Simulation summary

| formula | space group | system | theory | remark | cell volume per atom [Å^3/atom] | observed |
|---|---|---|---|---|---|---|
| NaBaLaBr₆ | P3 | - | DFT (r2SCAN) | - | 30.8 | - |
| NiCu₄ | P4₂/m | under an applied pressure of 4 GPa | EAM (force field) | - | 11.4 | - |
| GeCu₂O₄ | C2/c | -1% (110) biaxial strain | DFT (PBEsol) | doubtful: it relaxed to a cell whose proportions differ from the given one's by over 8% | 10.8 | - |
| Ca₂SnPbAsP | P4mm | +2% (001) biaxial strain | hybrid DFT (HSE06) | - | 28.2 | - |
| Fe₂Pd₈Ni | C2/m | - | MACE-MPA-0 (machine-learned potential) | - | 14.6 | - |
| C₂₂H₂F₁₀O₂Se₃ | P1̄ | - | HSE06+D3(BJ) | doubtful: the cell isn't fully relaxed | 13.5 | - |
| CrB-type MnB | - | -0.8% (010) biaxial strain | PET-OMat-S (machine-learned potential) | - | 8.2 | unstrained MnB (Pnma): volume 8.58 Å³/atom (diffraction) |
| UFe₃B₂ | P6/mmm | +4.5% (0001) biaxial strain | CHGNet 0.3.0 (machine-learned potential) | - | 11.1 | unstrained UFe3B2 (P6/mmm): volume 11.04 Å³/atom (diffraction) |
| TaTiCo₂ | P4/mmm | -1.5% uniaxial deformation along [001] | DFT (r2SCAN) | - | 13.4 | - |
| Ti₂Co₂Pd₂GaAl | P4̄m2 | - | hybrid DFT (HSE06) | - | 14.0 | - |
| RbGaHf2O6 | P4/mmm | - | DFT (r2SCAN) | - | 14.4 | - |
| Zr₆CuP₂ | P6̄2m | - | DFT (r2SCAN) | - | 18.9 | - |
| BPH₅Br | Cmc2₁ | - | PET-OMAD-S+D3(BJ) (machine-learned potential) | - | 12.7 | - |
| TiZr₃S₄Se₄ | P3m1 | - | HSE06+D3 | - | 23.6 | - |
| SnSi₃Sb₄S₄ | P1 | - | PET-OMat-S+D3(BJ) (machine-learned potential) | - | 26.3 | - |
| Pr₅P₄S | Immm | - | PET-OMat-S (machine-learned potential) | - | 26.0 | - |
| Pb₂ZrO₂Se₂ | I4/mmm | - | hybrid DFT (HSE06) | - | 20.4 | - |
| GdCuF₆ | R3̄m | - | SevenNet-0 (machine-learned potential) | - | 11.4 | - |
| NbWSi₃C₅ | P3m1 | - | SevenNet-l3i5 (machine-learned potential) | - | 11.6 | - |
| In₆P₂AsSb₃ | P3m1 | - | SevenNet-l3i5 (machine-learned potential) | - | 32.0 | - |
| Ta₅Mn₄Ni | P4/mmm | +3% (001) biaxial strain | DFT (PBEsol) | - | 14.3 | - |
| Fe₈Pt₆CoPd | P1̄ | under an applied pressure of 5 GPa | EAM (force field) | - | 12.3 | - |
| SO₂ | P4₂/mbc | - | rev-vdW-DF2 | - | 14.0 | SO2 (Aea2): volume 18.45 Å³/atom (143 K, diffraction) |
| Cd₃BeS₂Te₂ | Pm | +0.75% (001) biaxial strain | DFT (r2SCAN) | - | 27.2 | - |